Computed values

* LiCdCoF6 [P-31c], spins alternating (0001) planes: LDA+U magnetic moment 0.00 Bohr magnetons per atom
* FeCoNi [P2/m], +1.6% uniaxial strain along [001]: DFT (PBEsol) magnetic moment 1.67 Bohr magnetons per atom [observed: unstrained Fe0.333Co0.333Ni0.333 (alloy, Fm-3m): saturation moment per atom 1.702 μB (5 K, SQUID magnetometry)]
* MoFe2Al [I4/mmm], -3% biaxial strain in the (001) plane: DFT (PBE) magnetic moment 0.00 Bohr magnetons per atom
* RePdAgIn [F-43m], on the lattice of MnPdAgIn: DFT (PBE) magnetic moment 0.59 Bohr magnetons per atom
* PtNi [Pmmn]: DFT (PBEsol) magnetic moment 0.54 Bohr magnetons per atom [observed: PtNi (disordered, Fm-3m): saturation moment per atom 0.25 μB (disordered, vibrating sample magnetometer)]
* cubic calcium ruthenium trioxide [Pm-3m]: r2SCAN meta-GGA magnetic moment 0.00 Bohr magnetons per atom
* Pb2RuSnO6 [I4/m]: RPBE magnetic moment 0.20 Bohr magnetons per atom
* EuZn2CSe [P3m1], -1% biaxial strain in the (0001) plane: DFT (PBE) magnetic moment 1.40 Bohr magnetons per atom
* Fe2MnPtNi4 [Pmm2]: optB88-vdW (remark: not the ground state) magnetic moment 1.42 Bohr magnetons per atom
* HfMoS4, nanosheet: DFT (PBEsol) (remark: doubtful) magnetic moment 0.00 Bohr magnetons per atom
* Co2RuSi [Fm-3m], on the lattice of Co2MnSi: WC magnetic moment 0.80 Bohr magnetons per atom
* FeGeSi [Ima2], +1.8% shear strain between [001] and [100]: DFT (PBEsol) magnetic moment 0.36 Bohr magnetons per atom